KCoO2 [P4/nmm], +2% biaxial strain in the (001) plane / hybrid DFT (HSE06) (remark: not the ground state) / lattice constant a 3.882 Å / lattice constant c 7.876 Å / density 3.639 g/cm³ / mean distance to the nearest neighbour 2.065 Å / shortest distance from O to its first shell of neighbours 1.717 Å / longest distance from O to its first shell of neighbours 2.068 Å; vs measured: unstrained KCoO2 (P4/nmm): a = 3.811, c = 7.908 Å (diffraction); unstrained KCoO2 (tetragonal, P4/nmm): density 3.65 g/cm³ (powder, directly measured, not X-ray density)